Computed values

## CdHgZn2Te4 in R3m, No. 160, +1.5% (0001) biaxial strain
DFT-PBEsol results
strain normal to the (0001) plane: -1.072 %

## HfWN2 in P-6, No. 174
SevenNet-l3i5 (machine-learned potential) results
bulk modulus: 290 GPa

## Ga2AlB3N6 in P3m1, No. 156
HSE06@PBE results
calculated smallest direct gap: 4.064 eV

## In2SeS, two-dimensional (2D) nanosheet
DFT-PBEsol results
remark: without LO-TO splitting
top optical phonon: 274 cm⁻¹

## Au3Pd4Sn2 in P-3m1, No. 164
DFT-PBEsol results
energy of formation: 0.0 eV per atom

## PbFe2HfO6 in R32
RPBE results
density of states within about 0.2 eV of the Fermi level: 0.469 states/eV per atom
spin polarisation near the Fermi level: -73.18 %
largest spin moment on one atom: 2.658 μB

## BiPTa2O4Te4 in Cm, No. 8
DFT-PBEsol results
remark: doubtful: the gap is so narrow that the bands may be inverted
mean electron mass: 0.24 electron masses

## SnPbGe2 in Pmm2
MACE-MPA-0 (machine-learned potential) results
shear modulus (Hill average): 9.07 GPa
Young's modulus (Hill average): 25.19 GPa
Poisson's ratio (Hill average): 0.388
longitudinal speed of sound in a polycrystal: 2.782 km/s
transverse speed of sound in a polycrystal: 1.190 km/s
elastic Debye temperature: 128.1 K

## zinc-blende mercury selenide in F-43m, No. 216, +2.4% (111) biaxial strain
PBEsol+D3(BJ)-ATM results
remark: without LO-TO splitting
top optical phonon: 126 cm⁻¹
expt.: unstrained HgSe (F-43m): highest zone-centre phonon = 132 cm⁻¹ (far-infrared reflectivity)

## spinel cadmium chromite in Fd-3m, No. 227, ISPIN = 1
PBEsol+U results
remark: doubtful: it includes the strain energy of another functional's geometry
energy relative to the ferromagnetic start: 3157 meV per Cr atom

## platinum diselenide, two-dimensional (2D) nanosheet, +0.75% in-plane biaxial strain
PET-OMat-S (machine-learned potential) results
energy relative to the unstrained cell: 1.172 meV/atom
mean in-plane stress, positive in tension: 0.602 N/m

## HfZrS4 in P2_1/m, No. 11
PET-OMat-S (machine-learned potential) results
volume: 20 Å³ per atom

## strontium stannate in Imma, No. 74
DFT-r2SCAN results
calculated band gap: 2.2 eV
expt.: SrSnO3 (Pnma): band gap = 4.0 eV (approximate value)

## ZrTi3Ge4Si4 in C2, No. 5
SCAN results
remark: doubtful: it includes the strain energy of another functional's geometry
energy of formation: -0.5 eV per atom

## In3AlN4 in R3m, No. 160, +1.6% (0001) biaxial strain
DFT-PBE results
strain normal to the (0001) plane: -0.871 %

## Ba2TiNbTe6 in P-3m1, No. 164
DFT (LDA) results
remark: doubtful: it includes the strain energy of another functional's geometry
energy of formation: -1.0 eV per atom

## FeB-type titanium monoboride
DFT (LDA) results
lattice constant a: 6.011 Å
lattice constant b: 3.008 Å
lattice constant c: 4.493 Å
density: 4.797 g/cm³
mean distance to the nearest neighbour: 2.052 Å
shortest distance from B to its first shell of neighbours: 1.786 Å
expt.: a = 6.12, b = 3.06, c = 4.56 Å (diffraction, on the paper's own axes), density = 4.57 g/cm³

## GaAlNP in Pmc2_1, No. 26, -1.5% (001) biaxial strain
RPBE+D3 results
volume: 15 Å³ per atom

## InAl2N3 in Cm, No. 8
DFT-PBEsol results
mean electron mass: 0.22 electron masses

## Mg2Zn2S3Se in P3m1, No. 156
DFT-PBE results
lattice constant a: 3.987 Å
lattice constant c: 13.07 Å
density: 3.272 g/cm³
mean distance to the nearest neighbour: 2.418 Å

## MoSi2-type OsAl2, (001) in-plane biaxial strain of +1.6%, no out-of-plane cell relaxation
DFT-PBEsol results
lowest optical phonon at the zone centre (negative if imaginary): 233.2 cm⁻¹

## LaLuAl2O6 in I-42m, No. 121, +3% (001) biaxial strain
DFT-PBE results
mean electron mass: 0.85 electron masses

## Ti3Cu in Pm-3n, No. 223
WC results
volume: 15 Å³ per atom
expt.: Ti3Cu (P4/mmm): volume = 15.53 Å³/atom (diffraction)

## VMoSe3S in P3m1, No. 156, at p = 2 GPa
PBE+D3(BJ) results
change in volume: -3.664 %

## HZO in P-4m2, No. 115, uniaxial strain ε = -0.8% along [110]
DFT-r2SCAN results
remark: doubtful
hole mass (harmonic mean over directions): 1.294 m_e

## calcium ferrite in Cmcm, No. 63, uniaxial strain ε = -1% along [001]
rigid-ion Morse (force field) results
volume: 10 Å³ per atom

## yttrium tantalate in I-4m2, No. 119
DFT-PBEsol results
lattice constant a: 3.987 Å
lattice constant c: 11.01 Å
density: 6.333 g/cm³
mean distance to the nearest neighbour: 2.011 Å
expt.: YTaO4 (phase not stated): density = 7.5 g/cm³ (Nb-activated phosphor)

## InAl3O6 in R3, No. 146
MACE-MPA-0 (machine-learned potential) results
elastic constant C44: 98.87 GPa
Poisson's ratio (Hill average): 0.272
longitudinal speed of sound in a polycrystal: 8.344 km/s
transverse speed of sound in a polycrystal: 4.672 km/s
elastic Debye temperature: 725.9 K

## MnBi2Te4 in R-3m, No. 166, (0001) in-plane biaxial strain of +3%, no out-of-plane cell relaxation
DFT (LDA) results
largest spin moment on one atom: 4.666 μB
expt.: unstrained MnBi2Te4 (R-3m): ordered moment = 4.04 μB (for Mn, 10 K, neutron powder diffraction)

## NbMo2Se4 in C2/m
DFT-PBEsol results
lattice constant a: 13.74 Å
lattice constant b: 3.239 Å
lattice constant c: 6.273 Å
density: 7.804 g/cm³
mean distance to the nearest neighbour: 2.540 Å
β of the conventional cell: 113.7 °

## TiTaAl4 in Amm2, No. 38, -2% (010) biaxial strain
DFT-PBE results
calculated band gap: 0.0 eV

## B1 indium nitride, at the lattice parameters of ZrN
DFT-r2SCAN results
Poisson's ratio (Hill average): 0.269
longitudinal speed of sound in a polycrystal: 6.717 km/s
transverse speed of sound in a polycrystal: 3.778 km/s
elastic Debye temperature: 545.6 K
expt.: unstrained InN (wurtzite, P63mc): Debye temperature = 660 K (calorimetric, calorimetry)